Simulation summary

crystal	space group	case	theory	result	measured
pyrite-type MnSe2	Pa-3	-	BEEF-vdW	E$_{f}$ -0.4 eV per atom	formation enthalpy = -40 kcal/mol
indium fluoride (InF$_{3}$)	R-3c	-	MS2	volume 15 Å^3/atom	volume = 15.19 Å³/atom (diffraction)
zinc-blende gallium arsenide	-	using the r²SCAN-relaxed structure	RPA	incompressibility 74 GPa	bulk modulus = 74.8 GPa
smithsonite (zinc carbonate)	-	-	PBE	second-order elastic constant C$_{33}$ 141 GPa; second-order elastic constant C$_{44}$ 34.7 GPa; second-order elastic constant C$_{66}$ 58.9 GPa	-